DFT results

gamma-WO<sub>3</sub> by AM05 (remark: doubtful: the cells may differ in a second way, such as a distortion that only some of them made, so their differences needn't come from the stated change) => calculated smallest direct gap 1.710 eV; vs expt.: smallest direct gap = 3.5 eV (direct optical gap, photoelectrochemical)
Hf2ZrPtS8 (space group C2/m) by LC-ωPBE => calculated smallest direct gap 6.218 eV
CdHgZn<sub>2</sub>S<sub>4</sub> (space group #8), under an applied pressure of 6 GPa by r2SCAN => calculated smallest direct gap 1.557 eV
RbBrF2 (space group P63/mmc), +2.25% shear strain between [0001] and [1-100] by HSE06 => calculated smallest direct gap 4.628 eV
K<sub>2</sub>HfTeO<sub>6</sub> (space group #225), +2.4% axial strain in the [001] direction by B3PW91 => calculated smallest direct gap 4.332 eV
BaZnOSe (space group P3m1), on the lattice of BaZnOTe by HISS+SOC => calculated smallest direct gap 2.765 eV
Zr<sub>3</sub>SeS<sub>5</sub> (space group #146) by GW (G0W0@r2SCAN) => calculated smallest direct gap 2.253 eV
GeTiO4 (space group Cc), +1% biaxial strain in the (100) plane by GW (G0W0@r2SCAN) (remark: doubtful: the step to a band edge, which was taken from another method's bands, may not hold here) => calculated smallest direct gap 7.024 eV
zinc-blende MgSe by PBE0 => calculated smallest direct gap 4.294 eV; vs expt.: band gap = 4.05 eV (zinc blende, 300 K)
BeZnSeTe (space group #25) by WC => calculated smallest direct gap 1.370 eV
In<sub>3</sub>Al<sub>2</sub>P<sub>4</sub>Sb (space group #44), +0.8% axial strain in the [100] direction by HSE06 => calculated smallest direct gap 1.367 eV, E<sub>strain</sub> 0.503 meV per atom, uniaxial normal stress (compression negative) 0.799 GPa
BN (space group #42), +3% [100]/[010] shear strain by r2SCAN => calculated smallest direct gap 5.202 eV; vs expt.: BN (hexagonal (h-BN), P63/mmc): smallest direct gap = 6.4 eV (film, 300 K, photocurrent spectroscopy)
MgBeZn2S4 (space group P3m1) by r2SCAN+D3(BJ) => calculated smallest direct gap 3.455 eV
MgLa2GeO6 (space group R-3) by HSE06 => calculated smallest direct gap 6.269 eV
Ti<sub>3</sub>N<sub>4</sub> (space group #12), cell parameters taken from Hf<sub>3</sub>N<sub>4</sub> by LDA (VWN) => calculated smallest direct gap 0.754 eV
Li<sub>2</sub>CdGeBr<sub>6</sub> (space group #146), cell parameters taken from Li<sub>2</sub>CdSnBr<sub>6</sub> by r2SCAN+D3(BJ) => calculated smallest direct gap 3.017 eV
SnSe2 (space group I-42d), on the lattice of GeSe2 by PBEsol => calculated smallest direct gap 0.775 eV; vs expt.: unstrained SnSe2 (CdI2 type, P-3m1): smallest direct gap = 1.62 eV (single crystal, 300 K, forbidden direct transitions, optical absorption edge)
hexagonal CdTe by HSE06 => calculated smallest direct gap 1.546 eV; vs expt.: CdTe (P63mc): band gap = 1.47 eV (film, UV-Vis absorption)
In<sub>3</sub>Ga<sub>2</sub>AsSb<sub>4</sub> (space group #44) by HSE06 => calculated smallest direct gap 0.218 eV
Ba2LaTaO6 (space group R-3), -2.4% biaxial strain in the (10-10) plane by B1WC => calculated smallest direct gap 5.125 eV
alpha-SnS (space group Pnma), at 4.5 GPa by HSE06 => calculated smallest direct gap 1.129 eV; vs expt.: SnS (orthorhombic, Pnma) at ambient pressure: smallest direct gap = 1.3 eV
KAgTe (space group P-6m2) by LDA => calculated smallest direct gap 0.493 eV
In<sub>2</sub>AlN<sub>3</sub> (space group #164), under an applied pressure of 3 GPa by DD-r2SCANH => calculated smallest direct gap 2.607 eV
Cs<sub>2</sub>HgS<sub>2</sub> (space group #139) by r2SCANh => calculated smallest direct gap 3.065 eV